rSCAN predicts that chalcopyrite magnesium silicon phosphide has an onset of strong absorption (10 per μm) of 3.082 eV, a reflectance at 589 nm of 27.36 %, a refractive index at 589 nm of 3.194, an extinction coefficient at 589 nm of 0.002, a refractive index at 193 nm of 1.824 and an extinction coefficient at 193 nm of 2.484.

DFT-r2SCAN gives hexagonal tungsten disilicide in P6₂22 (+2% strain along [0001], no Poisson relaxation) an onset of strong absorption (10 per μm) of 1.252 eV, a reflectance at 589 nm of 56.70 %, a refractive index at 589 nm of 6.023, an extinction coefficient at 589 nm of 2.513, a refractive index at 193 nm of 2.560 and an extinction coefficient at 193 nm of 3.456. Experimentally, unstrained WSi2 (C11b, I4/mmm) has a refractive index of 3.793 (single crystal, at 400 nm, in the basal plane, reflectivity and ellipsometry).

DFT (LDA) gives akimotoite (magnesium metasilicate) an onset of strong absorption (10 per μm) of 7.080 eV, a reflectance at 589 nm of 8.295 %, a refractive index at 589 nm of 1.809, an extinction coefficient at 589 nm of 0.000, a refractive index at 193 nm of 2.138 and an extinction coefficient at 193 nm of 0.059. Experiment gives MgSiO3 (phase not stated) a refractive index of 1.65 (at 589 nm).

DFT-r2SCAN predicts that aluminum tetraoxycarbide in Cmc2₁ (shear strain of +6.75% between the [010] and [100] directions) has an onset of strong absorption (10 per μm) of 5.522 eV, a reflectance at 589 nm of 8.395 %, a refractive index at 589 nm of 1.816, an extinction coefficient at 589 nm of 0.000, a refractive index at 193 nm of 2.287 and an extinction coefficient at 193 nm of 0.393. Experimentally, unstrained Al4CO4 (orthorhombic) has a refractive index of 1.985 (at 589 nm, least principal value).

LC-ωPBE gives stillwellite-type strontium borophosphate an onset of strong absorption (10 per μm) of 14.93 eV, a reflectance at 589 nm of 3.687 %, a refractive index at 589 nm of 1.475, an extinction coefficient at 589 nm of 0.000, a refractive index at 193 nm of 1.512 and an extinction coefficient at 193 nm of 0.000.

DFT-PBEsol gives ZnLuAlSe₄ in I4̄ (external pressure of 1 GPa) an onset of strong absorption (10 per μm) of 2.735 eV, a reflectance at 589 nm of 30.36 %, a refractive index at 589 nm of 3.455, an extinction coefficient at 589 nm of 0.019, a refractive index at 193 nm of 1.759 and an extinction coefficient at 193 nm of 2.043.

DFT-PBEsol predicts that In₄AlP₄Sb in Imm2 (ε_biax = -3% in the (001) plane) has an onset of strong absorption (10 per μm) of 2.099 eV, a reflectance at 589 nm of 36.54 %, a refractive index at 589 nm of 3.997, a refractive index at 193 nm of 1.036 and an extinction coefficient at 193 nm of 2.388.

DFT-r2SCAN gives Ca3NiMnO6 in R-3c (-2.4% biaxial strain in the (11-20) plane) (remark: not the ground state) an onset of strong absorption (10 per μm) of 3.261 eV, a reflectance at 589 nm of 17.53 %, a refractive index at 589 nm of 2.440, an extinction coefficient at 589 nm of 0.005, a refractive index at 193 nm of 2.006 and an extinction coefficient at 193 nm of 0.809.

DFT-r2SCAN predicts that Na₂TeF₆ in P3̄1m (ordered, space group P3̄1m, 67% unlike pairs) has an onset of strong absorption (10 per μm) of 4.798 eV, a reflectance at 589 nm of 5.998 %, a refractive index at 589 nm of 1.649, an extinction coefficient at 589 nm of 0.000, a refractive index at 193 nm of 1.120 and an extinction coefficient at 193 nm of 0.000.

MS2 gives GaAl₂N₃ in Imm2 an onset of strong absorption (10 per μm) of 4.708 eV, a reflectance at 589 nm of 14.59 %, a refractive index at 589 nm of 2.236, an extinction coefficient at 589 nm of 0.000, a refractive index at 193 nm of 2.943 and an extinction coefficient at 193 nm of 0.825. Measurements on GaAl2N3 (alloy, P63mc) find a refractive index of 2.211 (film, along c, prism coupling at 632.8 nm).

DFT-PBEsol predicts that SrMgO₄ in C2 (ε_biax = +0.5% in the (100) plane) has an onset of strong absorption (10 per μm) of 3.489 eV, a reflectance at 589 nm of 10.85 %, a refractive index at 589 nm of 1.982, an extinction coefficient at 589 nm of 0.000, a refractive index at 193 nm of 2.220 and an extinction coefficient at 193 nm of 0.185.

DD-RSH-CAM predicts that CsKTeF₆ in P312 (shear strain of +3.6% between the [0001] and [112̄0] directions) has an onset of strong absorption (10 per μm) of 8.531 eV, a reflectance at 589 nm of 2.737 %, a refractive index at 589 nm of 1.397, an extinction coefficient at 589 nm of 0.000, a refractive index at 193 nm of 1.505 and an extinction coefficient at 193 nm of 0.000.